{"formula": "delafossite AgInO2", "sg": "R-3m, no. 166", "case": "Ga_Ag defect, 1 out of 7", "xc": "HSE", "calculated max. energy gap near EF [eV]": 0.981, "calculated energy gap between occupied and unoccupied states [eV]": 0.981, "observed": "undoped AgInO2 (3-layer polytype, R-3m): band gap 2.05 eV (powder, diffuse reflectance)"}
{"formula": "stannite Cu2CdSiTe4", "sg": "I-42m, no. 121", "xc": "HSE", "calculated max. energy gap near EF [eV]": 1.350, "calculated energy gap between occupied and unoccupied states [eV]": 1.350}
{"formula": "wurtzite MgTe", "sg": "P63mc", "case": "Ir substituting for Mg, 4.17% Ir", "xc": "GGA-PBEsol", "remark": "doubtful", "calculated max. energy gap near EF [eV]": 0.865, "observed": "undoped MgTe (β, wurtzite, P63mc): band gap 3.49 eV (direct)"}
{"formula": "Ag2SnSTe2", "sg": "Cm, no. 8", "case": "Se_Te defect, 1 out of 12", "xc": "HSE", "calculated max. energy gap near EF [eV]": 0.524, "calculated energy gap between occupied and unoccupied states [eV]": 0.524}